Computed values

We ran DFT (r2SCAN) on Pt2Pd3RuSi3 in Pm (-2.25% uniaxial strain along [100]) and found that its lattice parameter a is 6.008 Å, its lattice parameter b is 3.719 Å, its lattice parameter c is 6.234 Å, its crystal density is 11.44 g/cc, its average nearest-neighbor distance is 2.403 Å and its smallest first-neighbour distance of silicon is 2.336 Å.
We ran DFT (r2SCAN) on MoZrHf2N4 in #99 and found that its lattice parameter a is 3.179 Å, its lattice parameter c is 9.025 Å, its crystal density is 10.93 g/cc, its average nearest-neighbor distance is 2.168 Å, its smallest first-neighbour distance of nitrogen is 2.072 Å and its largest N–ligand distance in the first coordination shell is 2.453 Å.
When Cs6OBr4 in #167 (+0.8% biaxial strain in the (0001) plane) is calculated with DFT (PBE), the lattice strain Δd/d_0 of the (0001) planes is -0.403 %.
When AuInSb2 in #156 is calculated with DFT (PBE), the electronic density of states near the Fermi level (within about 0.2 eV) is 0.597 states/eV per atom and the Fermi velocity averaged over the Fermi surface is 5.791 10⁵ m/s.
When β-Mn2V2O7 in C2/m (-2.4% uniaxial strain along [010]) is calculated with vdW-DF, the computed bandgap is 0.61 eV. Experiment gives unstrained Mn2V2O7 (beta, monoclinic thortveitite-like, C2/m) a band gap of 1.75 eV (powder, UV-vis diffuse reflectance).
We ran PW91 on TiSiC2 in #156 (remark: doubtful: it includes the strain energy of another functional's geometry) and found that its heat of formation is -0.19 eV atom⁻¹.
We ran optB86b-vdW on a sheet of VNbS4 (+4% biaxial strain in its plane) and found that its computed bandgap is 0.00 eV.
We ran DFT (PBE) on Al2Ga3InN6 in #8 (+1.5% biaxial strain in the (001) plane, other dimensions held) and found that its directionally averaged hole effective mass (harmonic mean) is 0.547 m_0, its E_strained − E_unstrained is 6.615 meV atom⁻¹ and its mean in-plane stress σ_∥ (positive = tensile) is 5.852 GPa.